DFT results

According to GGA-PBE, a (100) film of SnSb (about 15 Å thick, with Ge for the outermost Sn) has a work function of 4.4 eV.
At the DFT-LDA level, the (100) surface plane of HfN6Ti5 (C2/m, no. 12) (13.5 Å thick layer) shows a work function of 3.6 eV.
At the rev-vdW-DF2 level, the (010) surface plane of ordered NbAs0.5P0.5 (Imm2, no. 44) (6.9 Å thick layer) shows a work function of 4.8 eV.
According to r2SCAN meta-GGA, the (001) surface of epsilon-FeSi (P213) (6.6 Å film) (remark: doubtful) has a work function of 4.6 eV.
According to PW91, the (100) surface plane of Co2HfSi2 (I4/mmm, no. 139) (3.7 Å thick layer) has a work function of 4.5 eV.
At the DFT-LDA level, a sheet of CdI2-type FeBr2 (P-3m1) (1 layer) shows a work function of 5.1 eV.
At the r2SCAN meta-GGA level, the (101) surface plane of Si3TiV4 (I4/mcm, no. 140) (6.3 Å thick layer) shows a work function of 4.1 eV.
At the GGA-PBE level, the (001) surface of rock-salt YSb (Fm-3m) (9.2 Å film) shows a work function of 3.9 eV.
At the MS2 level, a nanosheet of iron(II) sulfide (FeS) (P4/nmm, no. 129) (thickness of 3 layers) (remark: doubtful) shows a work function of 4.9 eV.
According to GGA-PBEsol, the (100) surface plane of AgAuSn (I4mm, no. 107) (5.5 Å thick layer) has a work function of 4.4 eV.
According to GGA-PBE, the (11-20) surface plane of CHfNTi (R3m, no. 160) (9.4 Å thick layer) has a work function of 2.9 eV.
According to GGA-PBEsol, the (110) surface plane of IrSn2 (Fm-3m, no. 225) (11.2 Å thick layer) has a work function of 4.6 eV.
At the r2SCAN meta-GGA level, the (100) surface plane of copper diselenide (CuSe2) (Pnnm, no. 58) (5.1 Å thick layer) shows a work function of 5.3 eV.
According to DFT-LDA, a (0001) film of TaMo4 (about 14 Å thick ({111} on the underlying cubic axes)) has a work function of 4.3 eV.
At the PW91 level, a (111)-cut slab of AuCu3 (film thickness ~11 Å) shows a work function of 4.9 eV.
At the DFT-LDA level, the (11-20) surface plane of Al7Cu (R-3m, no. 166) (7.1 Å thick layer) shows a work function of 4.0 eV.
At the GGA-PBEsol level, the (110) surface of Nb5CN4 (I4/m) (4.9 Å film) shows a work function of 3.5 eV.
According to PW91, the (0001) surface plane of δ-Al3Ni2 (14.7 Å thick layer) has a work function of 4.1 eV.
According to GGA-PBEsol, Bi substituting for Mo in a sheet of WMoS4 (16.7% Bi) has a work function of 5.5 eV.
At the r2SCAN+D3(BJ)+SOC level, a (10-10)-cut slab of Mo3N4Ta (~7 Å thick, outermost N replaced by As) shows a work function of 5.1 eV.
Measurements on the (0001) surface of Mg (P63/mmc) find a work function of 3.84 eV (hcp, (0001) face). According to GGA-PBEsol, the (0001) surface plane of hcp magnesium (P6_3/mmc, no. 194) (5.2 Å thick layer) has a work function of 3.8 eV.
According to DFT-LDA, a nanosheet of HfSe4Sn (C2/m, no. 12) (1 layer thick) has a work function of 6.0 eV.
According to BLYP, the (100) surface of LaTe2 (Pma2) (6.8 Å film) has a work function of 3.8 eV.
In the lab, CoSi (P213) shows a work function of 4.87 eV (polycrystal). According to DFT-LDA, the (001) surface plane of B20 cobalt monosilicide (8.9 Å thick layer) has a work function of 4.7 eV.